DFT results

When MnWN2 (space group Pbcm) is calculated with HSE06, the calculated direct band gap is 1.48 eV.
When NaLaS2 (space group P63/mmc) is calculated with HSE06, the calculated direct band gap is 3.37 eV.
When CsAgS (space group Cmcm) is calculated with HSE06, the calculated direct band gap is 3.27 eV.
When MgAl2S4 (space group P3m1) (no spin) is calculated with r²SCAN, the calculated direct band gap is 1.86 eV. When MgAl2S4 (Pnma) is measured, the optical gap is 4.33 eV (at 13 K, by optical absorption, on a single crystal).